{"compound": "Ge2NBr", "space_group": "Pmn2_1", "system": "2D form, 2 layers", "method": "rVV10", "average distance from each atom to its closest neighbor [Å]": 2.200, "distance between the outermost atomic planes [Å]": 18.82, "mean interlayer distance [Å]": 10.71}
{"compound": "TiSn2Se6 (titanium tin selenide)", "space_group": "P-3m1", "system": "As_Se (site 3 of 3), 1 in 24", "method": "PBE+D3(BJ)", "remark": "doubtful: the moment doesn't fit the electron count, so bands are partly filled on this k-mesh", "total spin moment m_s of the cell [μ_B]": 0.787, "largest atomic spin magnetic moment [μ_B]": 0.145}
{"compound": "SnGeO4", "space_group": "Cmmm", "system": "(010) surface, 6.6 Å film", "method": "GGA-PBE", "remark": "doubtful: it includes the strain energy of another functional's geometry", "surface energy σ [J/m^2]": 0.73}
{"compound": "MoWSe4 (molybdenum tungsten selenide)", "space_group": "P-6m2", "system": "neutral V_W, 24-atom cell", "method": "GGA-PBE", "remark": "doubtful: the moment doesn't fit the electron count, so bands are partly filled on this k-mesh", "total spin moment m_s of the cell [μ_B]": 0.745, "largest atomic spin magnetic moment [μ_B]": 0.098}
{"compound": "Ge3Si5", "space_group": "Cm", "system": "neutral V_Ge (site 3 of 3), 32-atom cell, Ge-rich", "method": "r²SCAN", "remark": "doubtful: it includes the strain energy of another functional's geometry", "defect formation enthalpy ΔH_f [eV]": 4.12}
{"compound": "zinc-blende SiGe (110) surface", "space_group": "F-43m", "system": "3.9 Å film, hydrogen-capped", "method": "HSE06@PBE", "calculated E_g^dir [eV]": 2.858}
{"compound": "ZrTiGe2Si2", "space_group": "C2", "system": "Al_Si (10-fold site), 25% Al", "method": "GGA-PBEsol", "lattice parameter a [Å]": 5.045, "lattice constant b [Å]": 8.611, "lattice constant c [Å]": 5.108, "mean dopant-site bond length (CN = 10) [Å]": 2.815, "relative change in mean atomic volume [%]": 1.821}
{"compound": "B6N3AsP2 (10-10) surface", "space_group": "P31m", "system": "4.3 Å film", "method": "GGA-PBE", "remark": "doubtful: it includes the strain energy of another functional's geometry", "surface energy σ [J/m^2]": 0.24}
{"compound": "CdHg2Te3 (cadmium mercury telluride)", "space_group": "C2", "system": "Mg_Hg, 1 in 8", "method": "optB86b-vdW", "remark": "doubtful: it includes the strain energy of another functional's geometry", "energy of substitution [eV]": -1.43}
{"compound": "intermetallic YSn3", "space_group": "Pm-3m", "method": "optB86b-vdW", "ΔE_f [eV/atom]": -0.51, "experiment": "formation enthalpy -209.2 kJ/mol, or -0.5421 eV/atom (calorimetry)"}
{"compound": "Mg6SeTe5", "space_group": "P3m1", "system": "Bi_Te (site 2 of 5), 5% Bi", "method": "GGA-PBE", "remark": "doubtful: the moment doesn't fit the electron count, so bands are partly filled on this k-mesh", "total spin moment m_s of the cell [μ_B]": 0.778, "largest atomic spin magnetic moment [μ_B]": 0.243}
{"compound": "FeCl2 (iron chloride)", "space_group": "P4_2/mnm", "system": "(100) face, 11.9 Å film", "method": "GGA-PBE", "remark": "not the ground state", "E_vac − E_F [eV]": 5.60}
{"compound": "Ge3Si7", "space_group": "Imm2", "method": "PET-OMAD-S (machine-learned potential)", "cell volume per atom [Å3/atom]": 20.7}
{"compound": "Hf2Sn2S3Se5", "space_group": "Cm", "system": "2D form, 1 layer", "method": "r2SCAN+rVV10", "electron affinity (EA) [eV]": 5.15}
{"compound": "Nb4CoSi (niobium cobalt silicide)", "space_group": "P4/mcc", "system": "(101) face, 5.8 Å film", "method": "GGA-PBEsol", "surface energy σ [J/m^2]": 2.71}
{"compound": "NbSb2 (niobium antimonide)", "space_group": "C2/m", "system": "(110) face, 10.0 Å film", "method": "GGA-PBEsol", "surface energy σ [J/m^2]": 1.27}
{"compound": "Ta2O5 (tantalum oxide)", "space_group": "Cmmm", "system": "(110) face, 3.7 Å film", "method": "GGA-PBE", "valence band maximum below the vacuum level [eV]": 6.80}
{"compound": "NbMoAl10", "space_group": "P312", "system": "neutral Al vacancy (site 5 of 5), 36-atom cell, from the pure elements", "method": "r²SCAN", "defect formation enthalpy ΔH_f [eV]": 2.48}
{"compound": "MgZn2Cd2O5", "space_group": "Cm", "method": "PBE+D3", "electron effective mass [m_e]": 0.12}
{"compound": "InGaS3 (indium gallium sulfide)", "space_group": "R3c", "system": "Si_Ga, 1 in 8", "method": "GGA-PBEsol", "remark": "doubtful", "energy of substitution [eV]": 0.65}
{"compound": "intermetallic HfZrW4", "space_group": "F-43m", "system": "Nb_W, 1 in 16", "method": "GGA-PBE", "density of states N(E) averaged over approximately E_F ± 0.4 eV [states/eV per atom]": 0.517}
{"compound": "GeSi2C2Sn", "space_group": "P3m1", "method": "optB88-vdW", "density of states N(E) averaged over approximately E_F ± 0.4 eV [states/eV per atom]": 0.133}
{"compound": "Sb2Se3", "space_group": "Pnma", "system": "sheet, 2 layers", "method": "HSE03", "valence band maximum below the vacuum level [eV]": 5.25, "experiment": "Sb2Se3 (orthorhombic, Pbnm setting, Pnma): ionisation energy 5.13 eV ((100) face, XPS valence band edge and secondary electron cut-off)"}
{"compound": "ZrTiAl2Sb2 (zirconium titanium aluminum antimonide)", "space_group": "F222", "system": "As_Sb, 8.33% As", "method": "rev-vdW-DF2", "density of states N(E) averaged over approximately E_F ± 0.4 eV [states/eV per atom]": 0.470}
{"compound": "cubic antiperovskite Li3OCl", "system": "F_O, 1 in 8", "method": "r²SCAN", "energy of substitution [eV]": 2.36}
{"compound": "In2PN", "space_group": "P-4m2", "method": "r2SCAN+D4", "cell volume per atom [Å3/atom]": 20.1}
{"compound": "1T-PdTe2", "method": "MACE-MPA-0 (machine-learned potential)", "ΔE_f [eV/atom]": -0.37, "experiment": "formation enthalpy -75.75 kJ/mol, or -0.2617 eV/atom (298.15 K, solution calorimetry)"}
{"compound": "AlAg", "space_group": "P4/mmm", "method": "PBE+D3(BJ)", "remark": "doubtful", "alloy formation energy referenced to the Fm-3m phases of aluminum and silver [meV atom⁻¹]": -6.369}
{"compound": "rhombohedral perovskite LaGaO3", "system": "neutral La_Ga, 30-atom cell, from the pure elements", "method": "GGA-PBEsol", "defect formation enthalpy ΔH_f [eV]": 0.03}
{"compound": "TiVS2 (titanium vanadium sulfide)", "system": "(010) slab, about 12 Å thick (on the ordered crystal's own axes)", "method": "r²SCAN", "density of states N(E) averaged over approximately E_F ± 0.2 eV [states/eV per atom]": 0.568}
{"compound": "SnSi2Ge3", "space_group": "P3m1", "method": "PBEsol0", "calculated largest gap near E_F [eV]": 0.370, "calculated electronic gap between occupied and empty levels [eV]": 0.370}
{"compound": "WMoSe3Te", "space_group": "P3m1", "system": "neutral Se_Te (next to 3 W), 36-atom cell, from the pure elements", "method": "MACE-MPA-0 (machine-learned potential)", "remark": "doubtful: it includes the strain energy of another functional's geometry", "defect formation enthalpy ΔH_f [eV]": -0.92}